* Hf3Zr3NiSb2 in P31m, neutral Zr-on-Hf antisite, 27-atom cell: r2SCAN mean radial displacement of the defect's first coordination shell (positive outward) 0.007 Å, maximum host-atom displacement 0.018 Å
* LaPd9In2 in P4/mmm, Ga substituting for In, 1 in 4: r2SCAN+D3(BJ)+SOC D(E) averaged from about 0.4 eV below to about 0.4 eV above EF 0.584 states/eV per atom
* (101) tetragonal Na4SnSe4 surface in P-421c, no. 114, slab thickness = 10.8 Å: PBEsol surface formation energy 0.26 J/m^2
* TaRu5Al4 in P-1, neutral Ru vacancy (next to 6 Al, 6 Ru and 2 Ta), 30-atom cell, from the pure elements: SevenNet-l3i5 (machine-learned potential) formation energy 1.54 eV
* D019 Ti3In in P63/mmc, Nb substituting for In, 1 in 6: PBEsol substitution energy E_sub 1.25 eV
* cubic Ta3Mo13 in Pm-3m, no. 221: MACE-MPA-0 (machine-learned potential) K0 308 GPa
* B1 neptunium monosulfide: HSE06 D(E) averaged from about 0.2 eV below to about 0.2 eV above EF 0.864 states/eV per atom, spin polarization ratio near the Fermi energy 50.13 %, maximum local spin moment 3.294 μB [measured: ordered moment = 0.7 μB (for Np)]
* (11-20) rhombohedral ordered Cs0.8K0.2H surface in R-3m, no. 166, slab thickness = 8.6 Å: LDA (remark: doubtful: the pseudopotential, basis or grid may have caused an error) calculated band gap Eg 2.24 eV
* monoclinic ordered In0.375Ga0.125Al0.5As in Pm, no. 6, Ge_As (site 6 of 8), substituted fraction x = 1/16: HSE06 calculated largest spacing between adjacent energy levels near the Fermi level 1.352 eV, calculated energy gap between occupied and unoccupied states 0.000 eV
* monoclinic diindium pentatelluride in C2/m, no. 12, isolated sheet, N = 4 layers: rVV10 cleaving energy 0.42 J/m^2
* monoclinic Ca6SeTe5 in C2/m, no. 12: PBEsol hole eff. mass (directional harmonic avg.) 0.316 m0
* CsBr, (10-10) film, about 13 Å thick, with K for the outermost Cs: HSEsol CBM depth below vacuum 1.16 eV
* hexagonal LaPtAs in P63/mmc, no. 194, neutral Pt_As, relative to the pure elements, supercell of 36 atoms: r2SCAN formation energy 1.31 eV
* monoclinic Co5Al6 in C2/m, no. 12: rev-vdW-DF2 D(E) averaged from about 0.4 eV below to about 0.4 eV above EF 0.455 states/eV per atom
* cubic WGa4 in Im-3m, no. 229, neutral W_Ga, supercell of 25 atoms, under tungsten-rich conditions: r2SCAN (remark: doubtful) formation energy 4.28 eV
* (010) monoclinic ordered CuTe0.5Se1.5 surface in Cc, no. 9, slab thickness = 5.7 Å: HSE12 CBM depth below vacuum 4.48 eV
* CaCO3-IIIb in P-1: HSE06 calculated largest spacing between adjacent energy levels near the Fermi level 7.101 eV, calculated energy gap between occupied and unoccupied states 7.101 eV
* monoclinic Ti3Sn6S6P2Se10 in Cm, no. 8, pair in the middle configuration: MS0 (remark: doubtful: it includes the strain energy of another functional's geometry) E(pair) − E(isolated defects) -0.126 eV
* hexagonal Cr4InGeC2 in P-6m2, no. 187: PBEsol D(E) averaged from about 0.4 eV below to about 0.4 eV above EF 0.971 states/eV per atom
* orthorhombic HfSn2SiO8 in Immm, no. 71, neutral V_O (next to 1 Si and 2 Sn), supercell size: 24 atoms: HSE06 mean radial displacement of the defect's first coordination shell (positive outward) -0.002 Å, maximum host-atom displacement 0.251 Å
* monoclinic In3Al6BC2 in C2/m, no. 12: LDA D(E) averaged from about 0.4 eV below to about 0.4 eV above EF 0.249 states/eV per atom
* tetragonal ordered Hf0.5Ti0.5O2 in I41md, no. 109: PBEsol shear modulus (VRH average) 102.8 GPa, polycrystalline Young's modulus (Hill) 266.7 GPa, TiO2–HfO2 mixing energy (P42/mnm endmembers as reference) 21.10 meV per atom, isotropic Poisson ratio (VRH) 0.298, polycrystalline longitudinal elastic wave velocity vl 7.114 km s⁻¹, shear sound speed (polycrystalline) 3.818 km s⁻¹
* rhombohedral LiLa2FeO6 in R-3, no. 148, Cd_Li, substituted fraction x = 1/4: r2SCAN (remark: not the ground state; doubtful) calculated largest spacing between adjacent energy levels near the Fermi level 1.263 eV
* Au8AgZn6 in R-3: r2SCAN+SOC D(E) averaged from about 0.4 eV below to about 0.4 eV above EF 0.269 states/eV per atom